Computed values

When ordered Sc$_{0.5}$Al$_{0.5}$N (P4/mmm) is calculated with PET-OMAD-S+D3(BJ) (machine-learned potential), the average volume per atom is 9.7 Å³/atom.
When CoAgCuAl (I$\bar{4}$m2) ((001) in-plane biaxial strain of -1%) is calculated with EAM (force field), the average volume per atom is 14.4 Å³/atom.
We ran r2SCAN meta-GGA on TiVSi$_4$ (P2$_1$/m) and found that its average volume per atom is 13.5 Å³/atom.
We ran r2SCAN meta-GGA on rock-salt BaS (Fm-3m) (at 1 GPa) and found that its average volume per atom is 32.4 Å³/atom. As measured, BaS (Fm-3m) at ambient pressure has a volume of 32.58 Å³/atom (diffraction).
We ran PET-OMAD-S+D3(BJ) (machine-learned potential) on silicon diselenide (SiSe$_2$) (Ibam) (uniaxially strained by -1.2% along [001]) and found that its average volume per atom is 24.5 Å³/atom. In the lab, unstrained SiSe2 (Ibam) shows a volume of 28.28 Å³/atom (diffraction).
We ran GFN1-xTB (tight binding) on SnGeC14 (P-4m2) and found that its average volume per atom is 7.3 Å³/atom.
When palladium (Pd) is calculated with DFT (PBEsol), the average volume per atom is 14.6 Å³/atom. Experiment gives it a volume of 14.75 Å³/atom (diffraction).
We ran r2SCAN meta-GGA on RbScPBr (R3m) and found that its average volume per atom is 28.2 Å³/atom.
We ran DFT (PBEsol) on RbPbI$_2$Br (Pmmm) (pressure: 1.5 GPa, input structure: P21/m) and found that its average volume per atom is 39.7 Å³/atom.
When Cs2PdI6 (I4/mmm) is calculated with vdW-DF-C09, the average volume per atom is 38.0 Å³/atom.
We ran Stillinger-Weber (force field) on ordered CdS$_{0.5}$Se$_{0.25}$Te$_{0.25}$ (R3m) and found that its average volume per atom is 27.6 Å³/atom.
We ran r2SCAN meta-GGA on A15 tantalum and found that its average volume per atom is 18.6 Å³/atom. Experimentally, Ta (P-421m) has a volume of 18.41 Å³/atom (diffraction).
We ran GFN1-xTB (tight binding) on CoNi$_3$Si$_8$ (Cmmm) ((001) in-plane biaxial strain of +1%) and found that its average volume per atom is 14.6 Å³/atom.
We ran PET-OMat-S (machine-learned potential) on Cu$_3$TaAs$_2$I$_2$ (Cmm2) and found that its average volume per atom is 25.7 Å³/atom.
We ran DFT (PBE) on C (Ia-3) and found that its average volume per atom is 5.6 Å³/atom. Measurements on C (Fd-3m) find a volume of 5.67 Å³/atom (diffraction).
When PdAuSn$_2$ (P$\bar{3}$m1) is calculated with DFT (PBE), the average volume per atom is 22.1 Å³/atom.